Computed values

K3Sb (P63/mmc) by DFT (PBEsol) → atomic volume 41.7 Å3/atom [measured: volume 42.02 Å³/atom (diffraction)]
Ga₃Al₂BAs₆ (#156), -0.8% isotropic strain within the (0001) plane by HSE06 hybrid DFT → atomic volume 21.1 Å3/atom